Sn4Ge7Si (P3m1, no. 156) by BLYP → formation enthalpy 0.11 eV/atom
TaRh4Al5 (P4/mmm, no. 123), in the TaNi4Al5 lattice by DFT (PBEsol) → density of electronic states g(E) within roughly 0.2 eV on either side of the Fermi level 0.294 states/eV per atom
ordered Mg0.25Hg0.25Zn0.5Se (I-42m, no. 121) by DFT (PBEsol) (remark: doubtful) → ε∞ (isotropic average) 7.654, directionally averaged lattice thermal conductivity κL at 300 K 2.823 W/(m·K), 300 K lattice thermal conductivity (LTC) transverse to the c axis 2.983 W/(m·K), c-axis lattice thermal conductivity at 300 K 2.503 W/(m·K), κl,avg (300 K, no isotope scattering) 2.865 W/(m·K), directionally averaged long-wavelength refractive index 2.767
ordered Cs0.5K0.5CdAs0.25P0.75 (Cm, no. 8) by DFT (PBEsol) → minimum optical phonon frequency ω_min at the Γ point (imaginary modes negative) 39.70 cm⁻¹
ScCu4In (F-43m, no. 216) by MS-PBEl (remark: doubtful: it includes the strain energy of another functional's geometry) → formation enthalpy -0.31 eV/atom
SrAgIn (Imm2) by rev-vdW-DF2 → density of electronic states g(E) within roughly 0.4 eV on either side of the Fermi level 0.566 states/eV per atom
Ag2In (Cmcm, no. 63), +1.5% (001) biaxial strain by DFT (PBEsol) → density of electronic states g(E) within roughly 0.2 eV on either side of the Fermi level 0.266 states/eV per atom, mean biaxial stress (tension positive) 1.897 GPa
TiNiIrAl (F-43m, no. 216), at 8 GPa by DFT (PBEsol) (remark: without LO-TO splitting) → ω_max(Γ) 340 cm⁻¹
La2Zn3Hg3Si2 (C2) by SevenNet-0 (machine-learned potential) → G_VRH 14.85 GPa, E_Hill 41.17 GPa, highest Γ-point phonon frequency of the simulation cell 308.9 cm⁻¹, alloy formation enthalpy from the I4mm parent compounds LaZn3Si and LaHg3Si -4.564 meV/atom, Poisson's ratio (Voigt–Reuss–Hill average) 0.386, longitudinal wave velocity of the polycrystalline aggregate 3.045 km s⁻¹
In6NP4As (R3), +1% biaxial strain in the (0001) plane by GFN1-xTB (tight binding) → cell volume per atom 25.3 Å^3/atom
ScYN2 (P-3m1) by DFT (PBEsol) → G_VRH 138.9 GPa, E_Hill 334.4 GPa, C11 367.8 GPa, C12 97.84 GPa, C13 94.62 GPa, C33 380.3 GPa
S (C2221, no. 20), +0.75% (001) biaxial strain by HSE06+D3 → a-axis length 5.463 Å, unit-cell edge length b 8.574 Å, cell parameter along the c axis 4.841 Å, theoretical density 1.878 g/cc, nearest-neighbor distance averaged over all atoms 2.005 Å, minimum first-shell distance around S 2.005 Å [expt.: unstrained S (rhombic α, Fddd): density = 2.07 g/cm³ (293 K)]
ordered ZnS0.25Se0.5Te0.25 (R3m, no. 160) by PET-OMat-S (machine-learned potential) → G_VRH 26.40 GPa, E_Hill 68.02 GPa, C11 93.90 GPa, C12 34.62 GPa, C13 30.20 GPa, C33 104.3 GPa
ordered SnS0.5Se0.5Te (P3m1, no. 156), -1% (0001) biaxial strain by rVV10 (remark: doubtful: it relaxed to a cell whose proportions differ from the given one's by over 8%; without LO-TO splitting) → ω_max(Γ) 236 cm⁻¹
GeIBr (Pmn21) by r²SCAN+rVV10 → theoretical density 4.554 g/cc, nearest-neighbor distance averaged over all atoms 2.632 Å, a-axis length 4.138 Å, unit-cell edge length b 7.177 Å, cell parameter along the c axis 6.861 Å, mean first-shell distance ⟨R⟩ for the I site 2.859 Å
ScPd2Zn (P4/mmm, no. 123) by DFT (PBEsol) → cell volume per atom 15.4 Å^3/atom
Na2CdGeTe2Se2 (C2, no. 5) by DFT (r2SCAN) → minimum optical phonon frequency ω_min at the Γ point (imaginary modes negative) 49.95 cm⁻¹
ordered In2.5Ga0.5S4 (I-4, no. 82), -2% strain applied along the [110] axis by DFT (r2SCAN) (remark: doubtful: the cell's symmetry or starting geometry may have kept it from a lower structure) → cell volume per atom 22.8 Å^3/atom
ScHfIrAg (F-43m, no. 216) by DFT (PBEsol) → cell volume per atom 17.8 Å^3/atom
CuC2N2S2 (P-1, no. 2) by rVV10 → highest Γ-point phonon frequency of the simulation cell 2073 cm⁻¹, largest local magnetic moment (spin contribution) 0.342 μB [expt.: ordered moment = 0.3 μB (triclinic chain structure, for Cu, 1.4 K, powder neutron diffraction)]
Ge2As2Te5 (P-3m1, no. 164), uniaxially strained by -2.25% along [11-20], zero transverse strain by DFT (LDA) → E_strained − E_unstrained 4.796 meV/atom, uniaxial stress (+ tensile, − compressive) -2.627 GPa
InNbO3 (P4mm) by MACE-MPA-0 (machine-learned potential) (remark: doubtful: it relaxed to a cell whose proportions differ from the given one's by over 8%) → formation enthalpy -2.09 eV/atom
K2MgI4 (I4/mmm, no. 139) by DFT (r2SCAN) → computed lowest direct band-gap energy E_dir 3.486 eV
ordered CuScS0.5Te1.5 (C2, no. 5), +1% (100) biaxial strain by DFT (r2SCAN) → a-axis length 13.68 Å, unit-cell edge length b 4.471 Å, cell parameter along the c axis 6.499 Å, theoretical density 5.541 g/cc, nearest-neighbor distance averaged over all atoms 2.463 Å, minimum first-shell distance around S 2.262 Å
ordered Ta2.5Nb0.5Rh (P-4m2, no. 115) by DFT (r2SCAN) → a-axis length 5.149 Å, cell parameter along the c axis 5.121 Å, theoretical density 14.72 g/cc, nearest-neighbor distance averaged over all atoms 2.640 Å
W5MoN6 (P-62m, no. 189) by DFT (PBEsol) → formation enthalpy -0.32 eV/atom
MgY2S3 (P-3m1) by TM → cell volume per atom 19.8 Å^3/atom
ordered LiIn0.5Ga0.5Se2 (I-4, no. 82), at 4.5 GPa by DFT (r2SCAN) → cell volume per atom 22.5 Å^3/atom
TiNi2Si2 (I4/mmm, no. 139) by N12 (remark: without LO-TO splitting) → ω_max(Γ) 564 cm⁻¹
Ba3GeN (Pm-3m, no. 221) by vdW-DF-cx → density of electronic states g(E) within roughly 0.2 eV on either side of the Fermi level 1.384 states/eV per atom
CoP2O6 (P-31m, no. 162), in the CoAs2O6 lattice by hybrid DFT (HSE06) → largest local magnetic moment (spin contribution) 2.793 μB
Ag2AuSn2 (P3m1), at 3 GPa by hybrid DFT (HSE06) (remark: doubtful: the cells may differ in a second way, such as a distortion that only some of them made, so their differences needn't come from the stated change) → minimum optical phonon frequency ω_min at the Γ point (imaginary modes negative) 41.12 cm⁻¹